Experimentally, Cu (Fm-3m) has a C44 of 75 GPa (single crystal, 300 K), a Poisson's ratio of 0.363 (four-point resistance during three-point bending), a longitudinal speed of sound of 4.7 km/s (polycrystal, 293 K), a transverse speed of sound of 2.325 km/s (polycrystal, 295 K) and a Debye temperature of 315 K (3-layer polytype, calorimetric, Debye curve matched to heat capacity at half of 3R). According to PBEsol, cubic Cu (Fm-3m) has a C44 of 92.31 GPa, a Poisson's ratio (Voigt–Reuss–Hill average) of 0.341, a longitudinal sound velocity v_l (polycrystalline) of 5.126 km s⁻¹, a transverse sound velocity v_t of the polycrystalline aggregate of 2.516 km s⁻¹ and a Debye temperature Θ_D from the average sound velocity of 374.5 K.
When Ag3PO4 (P-43n) is measured, the volume is 13.68 Å³/atom (diffraction). At the r2SCAN level, Ag3PO4 (P-43m) shows a V/N of 14.3 Å^3/atom.
At the r2SCAN-L level, monoclinic Ba2SnTe3 (C2/c) (remark: doubtful) shows a harmonic mean of the directional hole effective masses of 1.477 mₑ.
At the MACE-MPA-0 (machine-learned potential) level, Hf4RuN4 (I4/m) (remark: without LO-TO splitting) shows a highest phonon wavenumber at q = 0 (without LO–TO splitting) of 406 cm-1.
At the revTPSS level, monoclinic Cs2Te5 (C2/m) shows a V/N of 42.9 Å^3/atom.
According to Hartree-Fock, trigonal BeHg5Te6 (P3m1) has a computed smallest direct gap of 5.767 eV.
According to MACE-MPA-0 (machine-learned potential), orthorhombic Sn2CdS3 (Cmmm) (Cmmm site ordering) has a G_VRH of 19.72 GPa, a Young's modulus E in the Hill approximation of 52.92 GPa, a maximum phonon frequency at Γ (simulation cell) of 209.2 cm-1, a relative energy E_rel (reference: I4/mmm ordering) of 13.78 meV/atom, a Poisson's ratio (Voigt–Reuss–Hill average) of 0.342 and a longitudinal sound velocity v_l (polycrystalline) of 3.967 km s⁻¹.
According to PBEsol, monoclinic GeGa2S4 (C2/m) has an E_f of -0.47 eV/atom.
At the LDA level, orthorhombic ordered Mg0.5Cd0.5Cu2O3 (Pmm2) (remark: doubtful: it includes the strain energy of another functional's geometry) shows an E_f of -1.23 eV/atom.
According to PBEsol, orthorhombic Ga7P3As3Sb (Imm2) has an E_f of -0.29 eV/atom.
At the PET-OMAD-S (machine-learned potential) level, hexagonal NaScSe2 (P6_3/mmc) (keeping the NaScS2 lattice) shows a G_VRH of 30.87 GPa, a Young's modulus E in the Hill approximation of 81.74 GPa, a C11 of 122.1 GPa, a C12 of 56.68 GPa, a C13 of 61.13 GPa and a C33 of 97.42 GPa.
At the LDA (VWN) level, trigonal Bi4As2Se3 (P-3m1) (+1.5% axial strain in the [1-100] direction) shows a computed energy gap of 0.22 eV.
At the r2SCAN level, hexagonal Mo2Co3Ni3 (P-6m2) shows a crystallographic density D_x of 9.945 g/cc, an average nearest-neighbour interatomic distance of 2.485 Å, a lattice parameter a of 5.053 Å, a lattice constant c of 4.114 Å and a mean distance d_avg of the 12 nearest atoms from the Co site of 2.521 Å.
According to LAK, NaKIn2O2 (Cm) (remark: doubtful: it includes the strain energy of another functional's geometry) has an E_f of -1.32 eV/atom.
According to HSE06+D3(BJ), tetragonal CS2 (P4_2/mnm) has a computed smallest direct gap of 3.808 eV.
According to HSE06, Mg3MoN4 (Pmn21) (-0.75% biaxial strain in the (010) plane) has a longest Mo–X distance (X = first-shell neighbor) of 1.857 Å and a lattice strain Δd/d_0 of the (010) planes of 0.650 %.
At the r2SCAN level, hexagonal MoPt2 (P6/mmm) shows an E_f of -0.21 eV/atom.
At the r2SCAN level, monoclinic AuBiTe (C2/c) (biaxial ε_∥ = +1.6%, (001) plane) shows a V/N of 30.3 Å^3/atom.
According to optB88-vdW, C26H26S2 (P-1) has a computed energy gap of 2.42 eV.
At the PET-OMat-S (machine-learned potential) level, monoclinic Pb3SnS4 (C2/c) (-1.5% axial strain in the [001] direction) shows a V/N of 26.4 Å^3/atom.
According to r2SCAN, tetragonal BaPtSi3 (I4mm) (biaxial ε_∥ = -4.5%, (001) plane) has a V/N of 18.7 Å^3/atom.
Measurements on In (I4/mmm) find a refractive index of 1 (at 488 nm). At the WC level, cubic In (Pa-3) shows a reflectance (589 nm) of 91.31 %, an index of refraction n for 589 nm light of 0.882, a k (589 nm) of 6.086, an index of refraction n for 193 nm light of 0.148 and a k (193 nm) of 1.756.
At the TM level, rhombohedral BaLa2Ir (R-3m) (biaxial ε_∥ = -0.5%, (0001) plane) shows a V/N of 39.1 Å^3/atom.
At the HISS level, CaYPt2Ga (Imm2) shows a density of electronic states g(E) within roughly 0.2 eV on either side of the Fermi level of 0.482 states/eV per atom.
According to r2SCAN, trigonal TiV3Sn2Ge2 (P3m1) (remark: doubtful) has an E_f of -0.07 eV/atom.
At the r2SCAN+D3(BJ) level, monoclinic C4H21NO6 (P2_1/m) (remark: without LO-TO splitting) shows a highest phonon wavenumber at q = 0 (without LO–TO splitting) of 3467 cm-1.
At the TASK level, tetragonal CaGeTe2 (P4/mmm) shows a conduction-band effective mass of 0.08 mₑ.
According to LDA, trigonal ordered Al0.5In0.5SiS3 (P312) has an E_f of -0.80 eV/atom.
At the PBEsol level, IrB (Cmcm) shows a density of electronic states g(E) within roughly 0.2 eV on either side of the Fermi level of 0.117 states/eV per atom.
According to WC, hexagonal Co3Pd (P-6m2) (spin-unpolarized) has a density of electronic states g(E) within roughly 0.2 eV on either side of the Fermi level of 3.091 states/eV per atom, a Fermi-surface average of v_F of 1.593 10⁵ m/s and a total energy with respect to the ferromagnetically initialised solution of 296.0 meV per Co atom.
According to r2SCAN, orthorhombic ordered Ba0.5Ca0.5Mg2As2 (Cmme) (remark: doubtful) has a harmonic mean of the directional hole effective masses of 0.446 mₑ.
According to r2SCAN, Mn2V3AlS8 (R-3m) (on the lattice of Mn2Cr3AlS8) has a highest spin moment of any atom of 4.212 Bohr magnetons.